DFT results

Compound, Space group, System, experimental value, Method, Remark, Result
LaScO3 (lanthanum scandate), "P21/m, No. 11", -, LaScO3 (Pnma): band gap 6.0 eV (onset of optical conductivity), GW (G0W0 from r²SCAN), -, computed bandgap 5.35 eV
B2S3 (boron sulfide), "Cmc21, No. 36", -, B2S3 (P21/c): volume 20.04 Å³/atom (diffraction), DFT (PBEsol), -, average volume per atom 13.9 A^3/atom
SeICl, "P1, No. 1", -, -, HSE06+D3, -, computed bandgap 2.05 eV
In2AsSb, "P3m1, No. 156", -, -, hybrid DFT (HSE06), -, average volume per atom 31.8 A^3/atom
Al4PAs2Sb, I-42m, -, -, PET-OMat-S (machine-learned potential), -, second-order elastic constant C44 48.94 GPa; Poisson's ratio (Voigt–Reuss–Hill average) 0.259; H_V (empirical estimate) 5.631 GPa; longitudinal wave velocity of the polycrystalline aggregate 5.721 km/s; polycrystalline shear wave velocity 3.261 km/s; θ_D^el 372.6 K
InB3N4, "Cm, No. 8", -, -, HISS, -, electron effective mass 0.49 m0
Y4Cu4O4SSe3, "P4mm, No. 99", -, -, optB86b-vdW, doubtful: it includes the strain energy of another functional's geometry, formation energy from the elements -2.13 eV per atom
KCd4Sb3, "P4/mmm, No. 123", -, -, PBEsol+D3(BJ), -, formation energy from the elements -0.09 eV per atom
Y4Sc2WO12, "P1, No. 1", -, -, DFT (r2SCAN), doubtful, harmonic mean of the directional hole effective masses 3.157 m0
Lu2AlGaW2O12, "P-3, No. 147", -, -, DFT (PBEsol), -, electron effective mass 1.14 m0
MgBeGe2P4, "I-4, No. 82", "+2% biaxial strain parallel to (110), zero out-of-plane strain", -, DFT (PBEsol), -, strain energy per atom 8.855 meV atom⁻¹; mean in-plane stress σ_∥ (positive = tensile) 3.487 GPa
2H-zinc sulfide, -, (10-10)-plane biaxial strain: +1%, "unstrained ZnS (2H, P63mc): band gap 3.91 eV (2 K, gap at Gamma)", LAK, -, computed bandgap 3.14 eV
TaWRu3, "Cmcm, No. 63", -, -, hybrid DFT (HSE06), without LO-TO splitting, top zone-centre optical mode 274 cm^-1
BaAgZn2, "R3m, No. 160", -, -, DFT (r2SCAN), -, formation energy from the elements -0.21 eV per atom
MnFeCoSn, Pmmm, -, -, DFT (PBEsol), -, theoretical density 9.102 g/cm³; ⟨d_NN⟩ 2.603 Å; lattice parameter a 3.603 Å; b 3.757 Å; unit-cell parameter c 3.887 Å; mean bond length between the Fe site and its 14 nearest neighbours 2.788 Å
V5Si, Cmmm, at 1.5 GPa, -, PET-OMAD-S (machine-learned potential), without LO-TO splitting, top zone-centre optical mode 397 cm^-1